First-principles data

Formula, Symmetry, System, Functional, Result, observed
corundum-type Mg4Ta2O9, -, -, hybrid DFT (HSE06), mean atomic volume 10.8 Å^3/atom, volume 10.82 Å³/atom (diffraction)
Cs2Cu2GeSe4, "Ibam, orthorhombic", (112) surface, DFT (r2SCAN), surface energy 0.20 J/m^2, -
K2ZnGeS4, "C2/c, monoclinic", -, hybrid DFT (HSE06), calculated bandgap 4.08 eV, -
Cd3Te2S, "P3m1, trigonal", -, "AMSET without the carriers' screening of phonons (r2SCAN's bands fitted to HSE06's, with spin-orbit coupling)", "μe (AMSET, 600 K) 140 cm2/V·s; maximum n-type power factor at 600 K (AMSET) 3.8 μW/(cm K²); Seebeck coefficient calculated with AMSET at 600 K and an electron concentration of 10¹⁹ cm⁻³ -152 uV/K; peak n-type ZT at 600 K with an assumed lattice thermal conductivity 0.19; electron mobility μe at 600 K along the second-highest-mobility axis (AMSET) 136 cm2/V·s; inverse electron lifetime due to polar phonons in the impurity-free crystal at 600 K 78.4 per ps", -
Cs6SBr, C2/m, (131) surface, r2SCAN+rVV10, surface energy 0.15 J/m^2, -
La8Al2W14O51, "P-3, trigonal", -, DFT (r2SCAN), ρ 7.69 g/cm³; cohesive energy Ec 6.68 eV atom⁻¹; electronic DOS g(EF) 0.17 per eV per atom, -
Ge2Nb2N5, "P6_3/mmc, hexagonal", -, DFT (r2SCAN), bulk elastic modulus 109 GPa, -
Sc2CS, "R-3m, rhombohedral", -, DFT (r2SCAN), ρ 3.65 g/cm³; E_compound − E_competing phases -62 meV atom⁻¹; cohesive energy Ec 6.20 eV atom⁻¹; electronic DOS g(EF) 0.03 per eV per atom, -
Sn5SeS4, "Ama2, orthorhombic", "temperature: 600, bands: hse06, carriers: holes, doping: 19", r2SCAN's bands fitted to HSE06's (with spin-orbit coupling), Eg of the adopted band structure in HSE06 with spin-orbit interaction 0.87 eV, -
Ba2Pd, "Fd-3m, cubic", "(111) surface, different surface termination", DFT (r2SCAN), surface energy 0.36 J/m^2, -
aluminium arsenide (AlAs), "Pbam, orthorhombic", -, r2SCAN+rVV10, mean atomic volume 23.1 Å^3/atom, AlAs (F-43m): volume 22.67 Å³/atom (diffraction)
GaAlN2, "Pna2_1, orthorhombic", -, r2SCAN+rVV10, rigidity modulus 122 GPa; Young's modulus of elasticity 306 GPa, -
SrSnSe2, R-3m, -, HSE06 with spin-orbit coupling where it matters, electron effective mass m* 0.25 m0, -
NaCaHgBi, "F-43m, cubic", -, r2SCAN+rVV10, rigidity modulus 23 GPa; Young's modulus of elasticity 56 GPa, -
Cu2InO4, R-3m, (10-11) surface, DFT (r2SCAN), WF 5.36 eV, -
Cs2Ba2Mg7Ga4F24, "Fd-3m, cubic", -, DFT (r2SCAN), magnetic moment 0.00 μ_B/atom, -
MnHf2S4, "Fd-3m, cubic", -, DFT (r2SCAN), mean atomic volume 20.6 Å^3/atom, -
Cu2In2Te3S, C2, -, r2SCAN+rVV10, "r2SCAN phonon thermal conductivity in the a direction at 300 K from Boltzmann transport theory 5.81 W/(m·K); phonon thermal conductivity along b at 300 K from r²SCAN Boltzmann transport calculations 5.40 W/(m·K); lattice thermal conductivity along the c axis at 300 K (BTE, r2SCAN) 5.65 W/(m·K); Λ50 at 300 K (phonon BTE, r2SCAN) 121.5 nm; r2SCAN-BTE orientationally averaged lattice thermal conductivity at 300 K in the isotopically pure limit 5.67 W/(m·K); proportion of heat-carrying phonon scattering due to four-phonon interactions in an r2SCAN BTE calculation at 300 K 15.5 %", -
IOF5, "I4, tetragonal", -, HSE06+D3, formation energy -1.20 eV atom⁻¹, -
Sr2Sb2O5, "P2_1/m, monoclinic", -, DFT (r2SCAN), rigidity modulus 28 GPa; Young's modulus of elasticity 70 GPa, -
LiGa2Al4SnAs7, "R3m, rhombohedral", temperature: 300, Boltzmann equation in the hybrid HSE06, "average lattice thermal conductivity at 300 K from the Boltzmann transport equation (HSE06) 12.59 W/(m·K); HSE06 lattice thermal conductivity along the least conductive direction at 300 K 2.45 W/(m·K); lattice thermal conductivity anisotropy κ_max/κ_min at 300 K (HSE06) 7.2; mode-averaged phonon linewidth normalized by frequency at 300 K with the HSE06 hybrid functional 1.1 %; ratio of coherences' conductivity κC to total lattice thermal conductivity at 300 K (Boltzmann equation, HSE06) 0.95 %", -
Ga2OF4, "P-1, triclinic", (010) surface, r2SCAN+rVV10, surface energy 0.86 J/m^2, -
Na2V3O7, "P-31c, trigonal", -, r2SCAN+U, bulk elastic modulus 54 GPa, -
Lu7BiMo4O24, "P2, monoclinic", temperature: 300, r2SCAN+U, "largest principal value of the r2SCAN+U BTE lattice thermal conductivity tensor at 300 K 2.50 W/(m·K); average lattice thermal conductivity of the isotopically pure crystal at 300 K (BTE, r2SCAN+U) 2.21 W/(m·K); r2SCAN+U BTE 4ph share of heat-carrying phonon scattering at T = 300 K 11.3 %; phonon mean free path at 50% cumulative lattice thermal conductivity at 300 K (BTE, r2SCAN+U) 29.5 nm; a-axis lattice thermal conductivity κ_lat at 300 K (r2SCAN+U, phonon BTE) 2.04 W/(m·K); lattice thermal conductivity along the b axis at 300 K (BTE, r2SCAN+U) 2.50 W/(m·K)", -